| Formula | Symmetry | measured | Theory | Cell volume per atom [Å3/atom] |
|---|---|---|---|---|
| tetragonal GeScGaTe4 | I-4m2 | - | PET-MAD-S 1.6 (machine-learned potential) | 28.6 |
| monoclinic In3YN4 | C2/m | - | DFT-PBE | 13.6 |
| Sc3Y2AlN6 | C2/m | - | DFT-PBEsol | 11.8 |
| chalcopyrite GaCuS2 | - | volume = 18.75 Å³/atom (diffraction) | PET-MAD-S 1.6 (machine-learned potential) | 18.6 |